| compound | symmetry | measured | functional | longitudinal wave velocity vl [km s⁻¹] | vT [km s⁻¹] | ΘD [K] |
|---|---|---|---|---|---|---|
| barium manganese arsenide | I4/mmm | Debye temperature = 246 K (tetragonal ThCr2Si2-type, calorimetric, low-temperature heat capacity) | BEEF-vdW | 3.77 | 2.21 | 253 |
| C15b Ni5Zr | - | Debye temperature = 485 K (AuBe5 type) | LDA | 6.30 | 3.33 | 489 |